Calculated properties

Ti3Co4Al (P4/mmm), Sn atom occupying an Al lattice site, site fraction 1/4 | r²SCAN+rVV10 | density of states within about 0.4 eV of the Fermi energy 0.392 states/eV per atom | spin polarization around the Fermi energy 83.02 % | total magnetic moment per cell 12.79 Bohr magnetons | maximum spin magnetic moment on a single atom 1.230 Bohr magnetons
Fe2Pd9Ni (P4/mmm), neutral Ni vacancy, 48-atom cell | r²SCAN | mean radial displacement of the defect's first coordination shell (positive outward) -0.001 Å | max. displacement of host atoms 0.050 Å
Al7P6As (Imm2), Si atom occupying an Al lattice site (site 1 of 4), site fraction 1/14 | LDA (remark: doubtful) | total magnetic moment per cell 0.011 Bohr magnetons | maximum spin magnetic moment on a single atom 0.000 Bohr magnetons
rock salt indium arsenide (Fm-3m), Br atom occupying an As lattice site, site fraction 1/16 | HSE06 (remark: doubtful) | density of states within about 0.4 eV of the Fermi energy 0.418 states/eV per atom
Rh5PtAl6 (C2/m), Pb substituting for Al (next to 6 Al, 2 Pt and 6 Rh), 1 in 18 | BEEF-vdW | density of states within about 0.4 eV of the Fermi energy 0.325 states/eV per atom
TiPd2Au4 (C2/m), (100) facet, 4.5 Å thin film | HSE06 (remark: doubtful: it includes the strain energy of another functional's geometry) | surface energy γ 1.31 J/m²
HfIrGe (Pnma), (100) facet, 6.5 Å thin film | r²SCAN+D3(BJ)+SOC | work function φ 3.21 eV
Cu3VS3Te (R3m) | HSE06 | computed largest gap near E_F 1.668 eV | computed electronic gap between occupied and empty levels 1.668 eV
Al5P4Sb (I-4) | HISS+SOC (remark: doubtful) | electron band mass 0.31 m_e
Fr2LuAgBr6 (Fm-3m) | DD-RSH-CAM | computed largest gap near E_F 5.942 eV | computed electronic gap between occupied and empty levels 5.942 eV
Sc4Ga3Ge (Pmm2), neutral Sc vacancy defect (next to 6 Ga and 1 Ge), 32-atom cell, μ_i = μ_i(pure element) | HSE06 (remark: doubtful: it includes the strain energy of another functional's geometry) | defect formation energy 3.30 eV
Ir4CuAl5 (P4/mmm), (110) surface, 8.4 Å film | r²SCAN+D3(BJ) | surface energy γ 2.37 J/m²
gallium(II) sulfide (R-3m), Pd atom occupying a S lattice site, site fraction 1/14 | GW (G₀W₀@r²SCAN) | computed largest gap near E_F 2.384 eV | computed electronic gap between occupied and empty levels 2.384 eV [lab value: GaS (3-layer polytype, R-3m): band gap = 2.55 eV (film, room-temperature photoluminescence)]
Cs2HfBrI5 (I4mm), neutral native Hf interstitial, 36-atom cell, μ_i = μ_i(pure element) | AM05 (remark: doubtful: it includes the strain energy of another functional's geometry) | defect formation energy 3.85 eV
Rh3Pd (P4/mmm), (110) facet, 3.8 Å thin film | r²SCAN+SOC | density of states within about 0.2 eV of the Fermi energy 2.236 states/eV per atom
Sc2Rh4ZnGa (P4/mmm) | HSE06 | density of states within about 0.4 eV of the Fermi energy 0.245 states/eV per atom
Cs4LiAg3Ti2Te8 (C2) | vdW-DF-C09 (remark: doubtful: it includes the strain energy of another functional's geometry) | mixing energy relative to Cs2Li2TiTe4 and Cs2Ag2TiTe4 in the C222 structure 0.637 meV per atom
Ni8Ge (I4/mmm), Cu atom occupying a Ni lattice site (next to 1 Ge and 11 Ni), site fraction 1/24 | PET-OMat-S (machine-learned potential) | substitution energy 0.12 eV
SnSi4 (C2/m), Bi atom occupying a Sn lattice site, site fraction 1/6 | r²SCAN | cell parameter a 13.30 Å | b lattice parameter 4.006 Å | lattice parameter c 9.802 Å | average distance from the impurity site to the 4 nearest atoms 2.692 Å | per-atom volume change ΔV/V_0 0.465 %
Sc3ZnAl2 (P4/mmm), Ga atom occupying a Zn lattice site, site fraction 1/4 | HSE06 (remark: doubtful) | substitution energy -0.50 eV
Mn8Co (I4/mmm) | SevenNet-0 (machine-learned potential) (remark: not the ground state) | volume per atom 10.8 Å³ per atom
Mg2GaBiO6 (R3) | rMS-RPBEl | computed largest gap near E_F 2.802 eV | computed electronic gap between occupied and empty levels 1.600 eV
TiSn2S6, 2D form | LDA | valence band maximum below the vacuum level 6.87 eV
Mg5In (C2/m) | HISS (remark: doubtful) | density of states within about 0.4 eV of the Fermi energy 0.323 states/eV per atom
TaNb5C6 (R32), B atom occupying a C lattice site (site 3 of 3), site fraction 1/12 | r²SCAN | substitution energy 0.56 eV
Mg5Rh4Ga2 (P-1), (001) facet, 22.4 Å thin film | HSE06 | density of states within about 0.2 eV of the Fermi energy 0.269 states/eV per atom
ThPo2Br2 (C2/m) | r²SCAN | computed energy band gap 0.00 eV
Ta2Ni2GeSi (Pmc21) | HSE06 (remark: doubtful: it includes the strain energy of another functional's geometry) | enthalpy of formation -0.63 eV atom⁻¹
Ta2TiSi2C5 (P3m1), Ge atom occupying a C lattice site (next to 4 Si), site fraction 1/15 | MACE-MPA-0 (machine-learned potential) | substitution energy 0.86 eV
VNbO4 (Pmma), neutral native vanadium interstitial, 24-site supercell | HSE06 | density of states within about 0.4 eV of the Fermi energy 0.111 states/eV per atom | spin polarization around the Fermi energy 17.94 % | total magnetic moment per cell 11.8 Bohr magnetons | maximum spin magnetic moment on a single atom 2.256 Bohr magnetons
Ti3Ta2C4 (C2/m) | r²SCAN | cell parameter a 10.21 Å | b lattice parameter 3.107 Å | lattice parameter c 7.528 Å
Ca2Rh3AgO8 (R3m) | AM05 | computed largest gap near E_F 0.669 eV | computed electronic gap between occupied and empty levels 0.170 eV